FeCr2O4 in Fd-3m / r2SCAN+D4 (remark: in its own antiferromagnetic order) / magnetic moment per atom 0.00 μB/atom [measured: saturation moment per atom = 0.11 μB (spinel)]
LuAg2 in I4/mmm / r2SCAN0 / formation energy per atom -0.30 eV atom⁻¹
rock-salt VN in Fm-3m / optB86b-vdW / average volume per atom 8.6 A^3/atom [measured: volume = 8.77 Å³/atom (diffraction)]
Heusler Co2TiSn in Fm-3m / r2SCAN0 / average volume per atom 14.2 A^3/atom [measured: volume = 13.96 Å³/atom (diffraction)]
cubic nickel disulphide / r2SCAN+rVV10 / formation energy per atom -0.46 eV atom⁻¹ [measured: formation enthalpy = -34 kcal/mol (298 K)]
cesium tin triiodide in Pnma / r2SCAN (remark: it relaxed far from the starting structure) / average volume per atom 47.3 A^3/atom [measured: volume = 43.59 Å³/atom (300 K, diffraction)]
geikielite (magnesium metatitanate) in R-3 / r2SCAN, under hydrostatic pressure / bulk modulus 179 GPa [measured: bulk modulus = 161 GPa (single crystal, high-pressure single-crystal X-ray diffraction)]
BaNd2ZnO5 in I4/mcm / r2SCAN+D4 / unit-cell edge length a 6.755 Å / lattice parameter c 11.532 Å [measured: a = 6.775, c = 11.548 Å (diffraction)]
monoclinic WO2 in P21/c / PBE+U / formation energy per atom -2.24 eV atom⁻¹ [measured: formation enthalpy = -570 kJ/mol (298 K)]
sodium lutetium sulfide in R-3m / LDA / unit-cell edge length a 3.806 Å / lattice parameter c 19.378 Å [measured: a = 3.885, c = 19.87 Å (α-NaFeO2 type, X-ray diffraction)]
CuCrO2 in R-3m / vdW-DF-cx (remark: without LO-TO splitting) / highest-frequency Γ mode without LO–TO splitting 682 1/cm [measured: highest zone-centre phonon = 702.7 cm⁻¹ (3-layer polytype, powder, Raman)]
catangasite in P321 / PBE / unit-cell edge length a 8.210 Å / lattice parameter c 5.023 Å [measured: a = 8.098, c = 4.977 Å (single crystal, 100 K, single-crystal X-ray diffraction)]
pseudobrookite-type magnesium dititanate / PBE / unit-cell edge length a 3.751 Å / b-axis length 9.809 Å / lattice parameter c 10.123 Å [measured: a = 3.745, b = 9.728, c = 9.99 Å (diffraction, on the paper's own axes)]
pyrochlore KOs2O6 / BLYP / sound velocity, longitudinal 5.95 km/s / transverse sound velocity 3.48 km/s / T_Debye 463 K [measured: Debye temperature = 280 K (β-pyrochlore)]
stibnite-type bismuth trisulfide / PBEsol (remark: without LO-TO splitting) / highest-frequency Γ mode without LO–TO splitting 289 1/cm
K3CdB5O10 in P21/c, based on the r2SCAN crystal structure / LC-ωPBE / calculated Eg (direct) 11.41 eV
Cs2Sb in Pnma, lattice parameters and atomic positions from r2SCAN+rVV10 / LC-ωPBE / calculated energy gap 5.00 eV
beta-Ti3Au in Pm-3n / r2SCAN+D4 (remark: in its own antiferromagnetic order) / magnetic moment per atom 0.00 μB/atom
α-manganese monoarsenide / SCAN / magnetic moment per atom 1.79 μB/atom [measured: saturation moment per atom = 1.7 μB (NiAs type)]
bismuth orthoniobate in Pnna / r2SCAN / unit-cell edge length a 5.710 Å / b-axis length 11.728 Å / lattice parameter c 5.016 Å [measured: a = 5.683, b = 11.717, c = 4.985 Å (diffraction, on the paper's own axes)]
KInSe2 in C2/c, lattice parameters and atomic positions from r2SCAN+rVV10 / LC-ωPBE / calculated Eg (direct) 7.19 eV [measured: KInSe2 (C2/c): band gap = 2.71 eV (film, UV/visible spectroscopy)]
kesterite CZGS in I-4, based on the r2SCAN crystal structure / DD-r2SCANH with spin-orbit coupling / calculated Eg (direct) 1.86 eV [measured: band gap = 2.25 eV (single crystal, spectroscopic ellipsometry at room temperature)]
fluorite-type strontium dichloride in Fm-3m / revPBE+D3 / TO phonon frequency at Γ 136 1/cm [measured: zone-centre TO phonon = 148 cm⁻¹ (fluorite, 298 K)]
cubic thallous iodide / r2SCAN-L / unit-cell edge length a 4.256 Å [measured: a = 4.198 Å (CsCl type)]